Computed values

Compound & Space group & Theory & Theoretical E_gap [eV] & experiment \\
\hline
rhombohedral LaBiAl2O6 & R3, rhombohedral & HSE06 & 4.6 & - \\
tetragonal PbSi2O6 & P42/mnm, tetragonal & DD-r2SCANH with spin-orbit coupling & 4.2 & - \\
monoclinic Cu2B2Se3S & C2, monoclinic & HSE06 & 2.4 & - \\
antiferroelectric NH4H2PO4 & - & HSE06 & 7.2 & NH4H2PO4 (I-42d): optical gap = 6.8 eV (approximate one-photon absorption edge) \\
tetragonal CsTaN2 & I-42d, tetragonal & HSE06 & 3.2 & CsTaN2 (Fd-3m): band gap = 2.2 eV (powder, diffuse reflectance) \\
monoclinic RhIrSb6 & C2/m, monoclinic & HSE06 & 0.2 & - \\
tetragonal Ta6O5N2 & I4/mmm, tetragonal & r2SCAN & 0.0 & - \\
kyanite (Al2SiO5) & P-1 & DD-r2SCANH & 9.9 & band gap = 9.4 eV (kyanite, 300 K, normal-incidence specular reflectance) \\
CaLaO(O2)F & Cm & HSE06 & 5.2 & - \\
trigonal ordered CuSe0.75S0.25 & P3m1, trigonal & r2SCAN+rVV10 & 0.0 & - \\
BeS & P42/mnm & HSE06 & 4.3 & BeS (F-43m): band gap = 5.5 eV \\
tetragonal As2O5 & - & HSE06 & 3.7 & - \\
Mo4BS8Br3 & P-6 & HSE06 & 2.0 & - \\
monoclinic BiNbO4 & P2/c, monoclinic & HSE06 & 3.3 & BiNbO4 (Pnna): band gap = 3.08 eV (powder, diffuse reflectance) \\
RbAg3Sc2Te5 & Cmcm & r2SCAN & 0.9 & - \\
Zn3BeSe4 & I-42m & HSE06 & 3.0 & - \\
GaAlI4 & P212121 & HSE06 & 4.0 & - \\
monoclinic TlSbS2 & C2/c, monoclinic & HSE06 & 1.6 & TlSbS2 (P-1): band gap = 1.56 eV (300 K, indirect, reflectivity) \\
trigonal BeGa2ThN4 & P3121, trigonal & r2SCAN & 1.8 & - \\
hexagonal LaAlTeO6 & P-6c2, hexagonal & HSE06 & 5.4 & - \\
Zn3BeAl8O16 & P-4m2 & an optimally tuned hybrid with spin-orbit coupling & 8.1 & - \\
Li2MgSc4Si8O24 & C2/m & HSE06 & 6.5 & - \\
rhombohedral Tl2BaTe2 & R-3m, rhombohedral & HSE06 & 1.8 & - \\
hexagonal LiBa2Zr(PO4)3 & P63, hexagonal & HSE06 & 5.5 & - \\
orthorhombic Li3UF6 & Cmcm, orthorhombic & HSE06 & 3.3 & - \\
C15 LaRh2 & Fd-3m & r2SCAN & 0.0 & band gap = 0 eV (a metal, no gap) \\
rhombohedral CsKTi4V6O24 & R-3, rhombohedral & r2SCAN+U & 2.8 & - \\
monoclinic ZrSnSi2Se6 & Pc, monoclinic & HSE06 & 1.7 & - \\
orthorhombic MgZn2O3 & Imm2, orthorhombic & G0W0 with spin-orbit coupling & 3.8 & MgZn2O3 (alloy, P63mc): band gap = 3.99 eV (film, optical transmission) \\
orthorhombic NaSiB6 & Cmcm, orthorhombic & HSE06 & 2.9 & - \\
LiMgH3 & Pnma & HSE06 & 4.7 & - \\
trigonal BaIr2O6 & P-31m, trigonal & HSE06 & 1.4 & - \\